Ag$_{2}$CdGeTe$_{3}$S (Cm, No. 8), Cm site ordering, fraction of unlike pairs = 67% by TPSSh -> computed energy gap 0.56 eV
CaFeO$_{2}$ (P4/mmm, No. 123), under 4 GPa pressure by DFT-PBEsol -> volume 11.0 Å3/atom [measured: CaFeO2 (P4/mmm) at ambient pressure: volume = 12.69 Å³/atom (diffraction)]
Mg3RuPd2InGe2 (Amm2) by HISS -> DOS within ~0.2 eV of E$_{F}$ 0.328 states/eV per atom
HfV$_{2}$In (P4/mmm, No. 123) by DFT-r2SCAN (remark: not the ground state; doubtful) -> crystal density 9.556 g/cm³, nearest-neighbor distance averaged over all atoms 2.840 Å, unit-cell parameter a 4.308 Å, lattice constant c 3.701 Å, average V-site bond length (12 nearest neighbors) 2.908 Å
Li$_{2}$HgSiS$_{2}$Se$_{2}$ (Ama2, No. 40) by DFT-PBEsol -> electron effective mass 0.17 m₀
Sc$_{5}$PdSi$_{4}$ (P4/mmm, No. 123) by DFT-PBEsol (remark: doubtful: the cell's symmetry or starting geometry may have kept it from a lower structure) -> lowest q = 0 optical phonon frequency ν$_{opt}$ (minus sign if imaginary) 43.17 1/cm
TlCu3Se2 (C2/m) by r2SCAN+SOC -> volume 19.6 Å3/atom
DyCu2Pb (Fm-3m) by PBEsol+U -> volume 18.4 Å3/atom
Sn$_{2}$TiTe$_{2}$Se$_{4}$ (C2/m, No. 12), (001) plane strained biaxially by -2% by rev-vdW-DF2 (remark: doubtful: it relaxed to a cell whose proportions differ from the given one's by over 8%) -> computed energy gap 0.00 eV
ordered Hf$_{0.5}$Ti$_{1.5}$N (P4mm, No. 99), uniaxial strain ∥ [001]: +1.5% by r2SCAN+SOC -> DOS within ~0.2 eV of E$_{F}$ 0.452 states/eV per atom, strain energy 2.059 meV atom⁻¹, uniaxial stress (+ tensile, − compressive) 3.230 GPa
YSiGe (P$\bar{6}$m2, No. 187), P$\bar{6}$m2 site ordering, fraction of unlike pairs = 100% by MS-PBEl (remark: doubtful: it includes the strain energy of another functional's geometry) -> ΔE relative to the P6/mmm configuration 15.49 meV atom⁻¹
Ca3FeRuO8 (R3m) by DFT-PBEsol -> magnetic moment per atom 0.31 Bohr magnetons per atom